Q: What does HSEsol give for triclinic ordered Zr0.25Hf0.25Ti0.5O2 [P-1, triclinic]?
A: The calculated band gap is 3.60 eV.

Task: estimate the GGA-PBE result for orthorhombic ordered CsSnBr1.5I1.5 [Cmmm, orthorhombic] (remark: doubtful: the gap is so narrow that the bands may be crossed or inverted).
Answer: calculated band gap 0.13 eV
In the lab, CsSnBr1.5I1.5 (alloy, Pm-3m) shows a band gap of 1.56 eV (diffuse reflectance).

Q: What does mBJ give for monoclinic ordered Ge0.5Si0.5O2 [P2_1, monoclinic] ((001) biaxial strain, ε = +1.5%)?
A: The calculated band gap is 6.40 eV.

Q: What does r²SCAN give for monoclinic N3Nb2Ta [C2/m, monoclinic] (P = 10 GPa)?
A: The calculated band gap is 0.00 eV.

Task: estimate the GGA-PBEsol result for Al4PAs2Sb [Pmm2].
Answer: calculated band gap 0.59 eV

Q: What does r²SCAN give for cubic AgLaO3 [Pm-3m, cubic]?
A: The calculated band gap is 0.00 eV.

Q: What does GGA-PBEsol give for monoclinic NaS2V [C2/m, monoclinic] ((001) biaxial strain, ε = +3%)?
A: The calculated band gap is 0.00 eV.

Q: What does GGA-PBEsol give for GeSiN2O [P1] (P1 order with 64% unlike pairs)?
A: The calculated band gap is 3.75 eV.

Task: estimate the HSE06@PBE result for monoclinic Br2Cl2GaTl [C2/m, monoclinic].
Answer: calculated band gap 3.01 eV

Q: What does r²SCAN+rVV10 give for tetragonal ordered Sn0.5Ge0.5C7 [P-4m2, tetragonal]?
A: The calculated band gap is 1.78 eV.

Task: estimate the r²SCAN result for SnGeSi [Pmm2].
Answer: calculated band gap 0.00 eV

Task: estimate the HSE result for rutile O2Sn.
Answer: calculated band gap 2.30 eV
Measurements on O2Sn (P42/mnm) find a band gap of 3.6 eV (n-type).

Task: estimate the BLYP result for β-BFe (+1.6% (001) biaxial strain, out-of-plane dimension fixed).
Answer: calculated band gap 0.00 eV
As measured, unstrained BFe (Pnma) has a band gap of 0 eV (a metal, no gap).

Q: What does r²SCAN give for Sc3GaO6 [R3] (+3% biaxial strain in the (11-20) plane, other dimensions held)?
A: The calculated band gap is 4.55 eV.

Task: estimate the revPBE result for A7 Sb ((0001) biaxial strain, ε = +3.6%).
Answer: calculated band gap 0.00 eV
When unstrained Sb (amorphous) is measured, the band gap is 0.1 eV.

Task: estimate the PBEsol+U result for rhombohedral MnSe [R-3m, rhombohedral] (constrained to the MnS lattice).
Answer: calculated band gap 1.36 eV
Measurements on unstrained MnSe (NaCl type, Fm-3m) find a band gap of 2.5 eV.

Task: estimate the HSE result for TlPbI3 [Pm-3m] (at 4 GPa).
Answer: calculated band gap 1.31 eV
Experiment gives TlPbI3 (Cmcm) at ambient pressure a band gap of 2.3 eV (indirect).

Q: What does LDA give for orthorhombic NbO6SbSn2 [Pmm2, orthorhombic]?
A: The calculated band gap is 0.00 eV.

Q: What does PBE+SOC give for rhombohedral Ag2Cl3 [R-3c, rhombohedral]?
A: The calculated band gap is 0.00 eV.

Task: estimate the HSE06@PBE result for trigonal CdPbSe2 [P3m1, trigonal] (P = 2 GPa).
Answer: calculated band gap 1.33 eV

Task: estimate the HSE06@PBE result for orthorhombic AlB5N6 [Amm2, orthorhombic].
Answer: calculated band gap 4.24 eV

Q: What does rev-vdW-DF2 give for trigonal C5Ge3Si4Sn4 [P3m1, trigonal] (+2.25% (10-10) biaxial strain, out-of-plane dimension fixed)?
A: The calculated band gap is 0.00 eV.

Q: What does HSE06@PBE give for orthorhombic Al2O6SrZr [Imm2, orthorhombic] ((001) biaxial strain, ε = +0.8%)?
A: The calculated band gap is 5.48 eV.

Task: estimate the HSE result for trigonal PtS4Sn [P3m1, trigonal].
Answer: calculated band gap 1.69 eV